When beta-GeS2 is calculated with r²SCAN+D3, the mean atomic volume is 25.9 Å³ per atom. As measured, GeS2 (P21/c) has a volume of 25.78 Å³/atom (diffraction).